* Cr6GaGe (space group Pm-3, cubic): r2SCAN largest atomic moment 2.28 μB, magnetisation 0.00 T, size of the spin polarisation at Fermi level 0.0 %, lead of parallel spins over the best other order -111 meV per magnetic atom
* NiBeP (space group F-43m, cubic): r2SCAN volume 11.2 Å³/atom
* tin selenohypodiphosphate (Sn2P2Se6) (space group P21/c, monoclinic): r2SCAN density 4.75 g/cm³, energy above competing phases 12 meV/atom, cohesive energy 3.13 eV/atom [measured: density 5.056 g/cm³ (single crystal, calculated from X-ray cell)]
* Th2Pt5In4 (space group R3m, rhombohedral): r2SCAN (remark: metallic, and in good metals electrons carry most of the heat) Debye mean of the sound speeds 1.92 km/s, highest sound speed in any direction 3.77 km/s, lowest sound speed in any direction 1.64 km/s, acoustic impedance of a polycrystal 48.9 MRayl, least lattice thermal conductivity at 300 K by Cahill's model 0.49 W/(m K)
* potassium thiocyanate (KSCN) (space group Cm, monoclinic): r2SCAN volume 25.4 Å³/atom [measured: KSCN (Pbcm): volume 20.93 Å³/atom (diffraction)]
* TaI3Br (space group C2/m, monoclinic): r²SCAN+rVV10 calculated least direct gap 0.59 eV
* Ba3La4O9 (space group R3, rhombohedral): HSE06 calculated band gap 4.60 eV
* Nb2ReRu3Ge2 (space group Pn-3m): r2SCAN magnetic moment 0.08 μB/atom
* BaSr2F6 (space group P-62m, hexagonal): PBE0 magnetic moment 0.00 μB/atom
* HfCdAs2 (space group P-4m2, tetragonal): r2SCAN density 6.55 g/cm³, energy above competing phases 232 meV/atom, cohesive energy 3.73 eV/atom
* CsCoFeO4 (space group P312, trigonal): r²SCAN+U largest atomic moment 3.55 μB, magnetisation 0.00 T, lead of parallel spins over the best other order -564 meV per magnetic atom
* MnCo7 (space group R-3m, rhombohedral): r2SCAN calculated band gap 0.00 eV
* rubidium dibromoiodide (RbIBr2) (space group Pnma, orthorhombic): r²SCAN+rVV10 density 4.28 g/cm³, energy above competing phases -54 meV/atom, cohesive energy 2.40 eV/atom [measured: density 3.84 g/cm³ (orthorhombic)]
* GdAlSi (space group I41md, tetragonal): r2SCAN calculated band gap 0.00 eV
* Th2Mn3C2As2 (space group I4/mmm, tetragonal): r2SCAN largest atomic moment 3.64 μB, magnetisation 0.00 T, size of the spin polarisation at Fermi level 0.0 %, lead of parallel spins over the best other order -136 meV per magnetic atom
* GdMgTl (space group P-62m): r2SCAN formation energy -0.41 eV/atom
* YIn3Cl6 (space group R3): PBE calculated band gap 3.52 eV
* YPt2Sn (space group Fm-3m, cubic): r2SCAN formation energy -0.92 eV/atom
* CeSmRh4In2 (space group R-3m): PBE formation energy -0.63 eV/atom
* LaAgOSe (space group P4/nmm, tetragonal): r2SCAN magnetic moment 0.00 μB/atom
* Cs3Au(N3)2 (space group P4/nbm, tetragonal): r²SCAN+rVV10 volume 24.3 Å³/atom
* Rb3VF6 (space group R-3m): r²SCAN+U (remark: the magnetic order is undecided) magnetic moment 0.20 μB/atom
* Ba2ThTe4 (space group Cmmm, orthorhombic): r²SCAN+rVV10 formation energy -1.76 eV/atom
* Bi3O3(OH)F2 (space group P1, triclinic): G0W0@r²SCAN (with r²SCAN's spin-orbit coupling added) calculated least direct gap by G0W0 with spin-orbit coupling 4.48 eV, calculated excess of the least direct gap over the band gap by G0W0 with spin-orbit coupling 0.12 eV
* LiCuMgS2 (space group P2/m, monoclinic): r²SCANh formation energy -1.20 eV/atom
* Mg4Mn5(AsO4)6 (space group I-4, tetragonal): r²SCAN+U volume 11.8 Å³/atom
* Ag3CuF6 (space group P-3m1, trigonal): r2SCAN calculated least direct gap 0.56 eV
* CsIrCl5 (space group P2/c, monoclinic): a test of r²SCAN+rVV10's magnetic order (no splitting calculated) mean altermagnetic splitting in HSE06 0.000 eV
* K2TiS3 (space group Cmc21, orthorhombic): PBE magnetic moment 0.00 μB/atom
* Re2Os2Pt (space group P63/mmc, hexagonal): r2SCAN formation energy -0.08 eV/atom
* TlSrPbTaO6 (space group R3, rhombohedral): HSE06 calculated band gap 1.50 eV
* layered perovskite rubidium tetrafluoromanganate(II): r²SCAN+U largest atomic moment 4.25 μB, magnetisation 0.00 T, lead of parallel spins over the best other order -21 meV per magnetic atom